Calculated properties

NiPt in R-3m, -1.2% uniaxial strain along [0001] by DFT (LDA) -> net moment 0.4 μB/atom; vs observed: unstrained Ni0.5Pt0.5 (alloy, Fm-3m): saturation moment per atom 0.22 μB (average moment per atom)
FeLiOS in No. 129 by DFT (r2SCAN) (remark: not the ground state) -> net moment 1.2 μB/atom
EuRu4P12 in Im-3 by DFT (r2SCAN) -> net moment 0.4 μB/atom; vs observed: saturation moment per atom 0.253 μB (filled skutterudite, 5 K, at 5 T, only about 60% of Eu orders, impurity phases suspected)
CoPdNi2 in No. 12, uniaxial strain ε = +2% along [100] by DFT (PBEsol) -> net moment 0.9 μB/atom